DFT results

LDA (VWN) gives Ni2Au7 in P-31m (remark: doubtful: the average over energy may be far from the value at the Fermi level itself, and can even change the other way) a density of states within about 0.2 eV of the Fermi level of 0.621 states/eV per atom.

SOGGA gives Bi2Lu2Cs2S in I4/mmm (remark: doubtful: it includes the strain energy of another functional's geometry) a formation energy of -0.98 eV per atom.

LDA gives Co2CuAl3 in P4/mmm (+0.75% biaxial strain in the (100) plane) a volume of 11.5 Å³ per atom.

r2SCAN gives Cd3MgSTe3 in P3m1 an electron effective mass of 0.14 electron masses.

HSE06 gives Zn2Pb4Se3Te3 in C2/m (under 3 GPa pressure) a computed band gap of 0.30 eV.

HSE06 gives AgAlSTe in I212121 a computed smallest direct gap of 2.050 eV and a hole mass (harmonic mean over directions) of 0.508 m_e.

MACE-MPA-0+D3(BJ) (machine-learned potential) gives HgMgS2 in P3m1 a volume of 24.2 Å³ per atom.

PBEsol gives In4AuAgZr2 in Amm2 a volume of 20.3 Å³ per atom.

LDA (VWN) predicts that ZnNiPt2 in Pmmm (spin-polarized, FM) has a density of states within about 0.4 eV of the Fermi level of 1.095 states/eV per atom, a spin polarisation near the Fermi level of -37.64 % and a largest spin moment on one atom of 0.635 μB.

LDA predicts that TiMoCSi in R3m (under 6 GPa pressure) has a density of states within about 0.2 eV of the Fermi level of 0.780 states/eV per atom and a mean Fermi velocity of 3.445 10⁵ m/s.

PBEsol gives V3CP in Cmcm (ε_biax = -0.5% in the (001) plane) a volume of 11.0 Å³ per atom.

PBEsol+D4 predicts that CsHSe in P21/m has a hole mass (harmonic mean over directions) of 0.793 m_e.

GW (G0W0 from r²SCAN) predicts that C2H12F6N6Ti in C2/m (under biaxial strain of +2.4% in the (001) plane, other dimensions fixed) has a computed smallest direct gap of 7.445 eV.

HSE06 predicts that Fe2S3 in C2/m (remark: doubtful: the cell isn't fully relaxed) has a computed band gap of 0.00 eV.

r2SCAN predicts that NbRuIrCu in Pmmm has a volume of 14.2 Å³ per atom.

LDA predicts that GaB3N3As in P3m1 has a volume of 9.0 Å³ per atom.

PET-OMat-S (machine-learned potential) predicts that LuOF (lutetium oxyfluoride) in R-3m has a volume of 12.4 Å³ per atom.

LDA predicts that Ag3InP2O8 in C2/m (+1.5% biaxial strain in the (001) plane) has an electron effective mass of 0.42 electron masses.

HSE06 predicts that phenacite-type germanium nitride (under biaxial strain of +3% in the (11-20) plane, other dimensions fixed) has a computed band gap of 3.12 eV.

AM05 gives TiNb5Ga2C2 in Amm2 a computed band gap of 0.00 eV.

r²SCAN+D3(BJ) predicts that Nb2WS2Te4 in P3m1 has a density of 7.213 g/cm³, a mean distance to the nearest neighbour of 2.671 Å, a lattice constant a of 3.449 Å, a lattice constant c of 21.09 Å and a mean distance from the Nb site to its 6 nearest neighbours of 2.768 Å.

OFR2 gives Ir3CuAl4 in I4/mmm (I4/mmm order with 42% unlike pairs) (remark: doubtful: it includes the strain energy of another functional's geometry) an energy relative to the P4/mmm order of 6.043 meV/atom.

PBEsol gives Mg2Hg2STe3 in Pmmm a formation energy of -0.51 eV per atom.

PBE+U gives Pb2Pd3Gd2 in Pbam a largest spin moment on one atom of 6.940 μB.

MACE-MPA-0 (machine-learned potential) gives RuMnScGe2 in I-4m2 a bulk modulus of 124 GPa.

PBEsol gives CrVAs2 in Pmc21 a computed band gap of 0.00 eV.

HSE06 predicts that Nb2GaC MAX phase in P63/mmc (+0.8% uniaxial strain along [11-20]) has a density of states within about 0.2 eV of the Fermi level of 0.347 states/eV per atom, an energy relative to the unstrained cell of 0.916 meV/atom and a uniaxial stress, positive in tension of 2.037 GPa.

HSE06 gives LiMg3Ba4 in P4/mmm (remark: without LO-TO splitting) a highest zone-center phonon of 210 cm⁻¹.

HSE06 predicts that Cs2Rb2KCuSb2 in R-3m has a formation energy of -0.40 eV per atom.

LDA predicts that Ag5ZrLu4 in P4/mmm (cell parameters taken from Sc4ZrAg5) has a density of states within about 0.2 eV of the Fermi level of 0.721 states/eV per atom.

PET-OMat-S (machine-learned potential) gives L10 NiFe in P4/mmm ([001] axis strained uniaxially by +1.2%) a volume of 11.2 Å³ per atom. In the lab, unstrained NiFe (P4/mmm) shows a volume of 11.49 Å³/atom (diffraction).

r2SCAN predicts that CdK4AsP in R3m (cell parameters taken from K4ZnAsP) has an electron effective mass of 0.28 electron masses.